Computed values

Formula	Symmetry	Case	Method	Remark	Result	expt.
Fe1 Ir6 Mn5	Cmmm	-	r²SCAN	-	magnetization M 0.0 μB per atom	-
N2 Zn1 Zr1	R-3m	-	r²SCAN	-	V/N 11 Å^3/atom	-
hafnium tritelluride	P2_1/m	-	rev-vdW-DF2	-	V/N 29 Å^3/atom	-
Li2 Se4 Sn1 Sr1	I-42m	-	r²SCAN	-	V/N 26 Å^3/atom	-
N4 Y1 Zr4	I4/m	-	r²SCAN, Reuss's bound at 300 K	-	r2SCAN Reuss-averaged bulk modulus at 300 K 191.6 GPa	-
spinel Lu2MnSe4	-	-	r²SCAN	-	largest local moment 4.36 μB; volume magnetization μ_0M 0.00 T; ferromagnetic stabilization energy relative to the lowest competing magnetic order -5 meV per magnetic atom	-
Ir1 Ni1 O4	Cmmm	-	PBEsol+DMFT at 600 K	-	percentage of magnetic-ion-derived states at the poorer edge of the DMFT gap E_g, reported as 0 if E_g is zero or set by a wide band 0.00 %	-
zirconium diphosphide	Pnma	-	r²SCAN	-	magnetization M 0.0 μB per atom	-
O15 Rh5 Sr6	R32	-	r²SCAN	-	mass per unit volume 6.03 g/cm3; decomposition energy (negative if stable) -11 meV/atom; crystal binding energy relative to isolated atoms 5.08 eV per atom	-
Ag1 Bi1 Pd2	Fm-3m	-	r²SCAN+rVV10	-	mass per unit volume 12.31 g/cm3; decomposition energy (negative if stable) 10 meV/atom; crystal binding energy relative to isolated atoms 3.86 eV per atom; DOS at E_F 0.33 per eV per atom	-
(310) Ni1 Sb1 Y1 surface	F-43m	spin-restricted	r²SCAN	-	surface formation energy 1.4 J m⁻²	-
CoZnGa	Pmmm	(111) surface	r²SCAN	-	surface formation energy 1.6 J m⁻²	-
Al2 Co3 Si1	P4/mmm	-	PBEsol	-	V/N 11 Å^3/atom	-
Mn3 O6 W1	R-3	-	r²SCAN+U+rVV10	the magnetic order is undecided	magnetization M 0.0 μB per atom	-
potassium tungstate	C2/m	-	r²SCAN	-	ΔE_f -2.4 eV per atom	formation enthalpy -1581.6 kJ/mol (monoclinic, 298 K)
As1 P3 Si2 Zn2	C2	-	r²SCAN	-	mass per unit volume 3.77 g/cm3; decomposition energy (negative if stable) 4 meV/atom; crystal binding energy relative to isolated atoms 3.53 eV per atom	-
Fe1 Mn2 Mo1 O6	P1	-	G0W0 from HSE06	-	G0W0/HSE06 lowest spin-allowed direct bandgap 1.60 eV; CBM spin splitting ΔE_CBM (G₀W₀/HSE06) 0.71 eV; E_g (G0W0/HSE06) 1.53 eV; valence band edge spin splitting (HSE06+G0W0) 0.93 eV	-
Ag2 B1 Ga1 Se4	P1	-	HSE06	-	bulk modulus calculated with the HSE06 hybrid functional 64.5 GPa; shear modulus calculated with the HSE06 hybrid functional 21 GPa; Young's modulus calculated with HSE06 57 GPa	-
sodium oxalate	P2_1/c	-	r²SCAN+rVV10	-	V/N 11 Å^3/atom	volume 11.92 Å³/atom (295 K, diffraction)
Cr1 Cu1 Ge5 Ti4	I222	-	r²SCAN	-	ΔE_f -0.4 eV per atom	-
Cr3 Ga1 S6	P3m1	-	r²SCAN	the magnetic order is undecided	largest local moment 2.75 μB; volume magnetization μ_0M 0.09 T; magnitude of the spin polarization at the Fermi level 98 %; ferromagnetic stabilization energy relative to the lowest competing magnetic order -6 meV per magnetic atom	-
Al2 Fe3 Si3	P-1	-	the RPA on the bulk modulus (on r²SCAN's orbitals)	-	RPA bulk modulus 165.6 GPa	bulk modulus 152 GPa (polycrystal, 98% dense, ultrasonic sound velocities)
A15 Nb3Pt	Pm-3n	(211) surface	r²SCAN	-	surface formation energy 2.5 J m⁻²	-
Ca4 Mn1 O5	C2/m	-	HSE06	-	largest local moment 4.36 μB; volume magnetization μ_0M 0.00 T; ferromagnetic stabilization energy relative to the lowest competing magnetic order -5 meV per magnetic atom	-